Simulation summary

With PBEsol, we obtain for Al2Ge2Mg [P-3m1] (remark: without LO-TO splitting) a top zone-centre optical mode of 310 cm⁻¹.
With N12, we obtain for N2SeTeZr4 [P-6m2] a V/N of 16.1 Å3/atom.
With r2SCAN+D3(BJ), we obtain for Se4SnZn2 [I-4] a lowest zone-centre optic mode frequency (negative when imaginary) of 71.55 cm⁻¹.
Calculations on Cd2CuGaS4 [I-4] with LDA (remark: without LO-TO splitting) yield a top zone-centre optical mode of 355 cm⁻¹.
Calculations on CaNb2Pt2 [I4/mmm] with HSEsol yield a V/N of 20.1 Å3/atom.
With GFN1-xTB (tight binding), we obtain for Al4As2PSb [I-42m] (+2% uniaxial strain along [100]) (remark: without LO-TO splitting) a top zone-centre optical mode of 411 cm⁻¹.
Calculations on sinoite (disilicon dinitride oxide) (-3% biaxial strain in the (010) plane) with PBEsol yield a lowest zone-centre optic mode frequency (negative when imaginary) of 197.5 cm⁻¹, an average lattice thermal conductivity at 300 K of 70.18 W/(m K) and a Tr(κL)/3 at 300 K with zero isotopic mass variance of 71.09 W/(m K).
With PBEsol, we obtain for BaO3PbSn [Cc] a polycrystalline longitudinal sound velocity of 2.910 km s⁻¹, a transverse wave speed cT in a polycrystalline solid of 1.620 km s⁻¹ and an elastic Debye temperature θD of 195.2 K.
Calculations on CoH6Lu [R-3m] with PBEsol yield a reciprocal of the direction-averaged inverse hole effective mass of 0.269 mₑ, an arithmetic mean of the Voigt and Reuss shear moduli of 59.94 GPa, an E_Hill of 148.4 GPa, a c11 of 201.6 GPa and a c12 of 52.76 GPa.
With TPSS, we obtain for C4Hf2NbTa [Cmmm] (remark: doubtful: it includes the strain energy of another functional's geometry) a formation energy of -0.93 eV/atom.
With HISS, we obtain for 4H-metallic silver [P6_3/mmc] (-1.2% uniaxial strain along [11-20]) a V/N of 17.7 Å3/atom. In experiments on unstrained Ag (P63/mmc), the volume is 18.04 Å³/atom (diffraction).
With HSE06+BSE, we obtain for scheelite-type barium molybdate(VI) (-1.5% biaxial strain in the (001) plane) an Eb (lowest direct exciton) of 2.024 eV, a first bright exciton energy EX of 3.906 eV and a refractive index at 589 nm including excitonic effects of 1.956.
With r2SCAN+D3(BJ)-ATM, we obtain for Ti4Zn [I4/mmm] (+2.4% biaxial strain in the (100) plane) a V/N of 16.8 Å3/atom.
Calculations on In2AlP2As [I-4m2] with PBEsol yield an electron effective mass m* of 0.08 mₑ.
Calculations on CuAl2-type NiZr2 with r2SCAN+SOC yield a calculated band-gap energy of 0.00 eV. As measured, it has a band gap of 0 eV (a metal, no gap).
Calculations on MgNbZn2 [P4/mmm] with PBEsol yield a c13 of 89.58 GPa, a c33 of 167.8 GPa, a c44 of 92.66 GPa, an orientationally averaged unscreened plasma frequency of 4.293 eV, a ħω_p,ab of 4.032 eV and a ħω_p,c of 4.773 eV.